Ba2Ni(PO4)2 (P21/c): theory against experiment

### Volume
| source | value | notes |
|---|---|---|
| r2SCAN+U | 14.56 Å³/atom | calculated |
| lab | 14.42 Å³/atom | diffraction |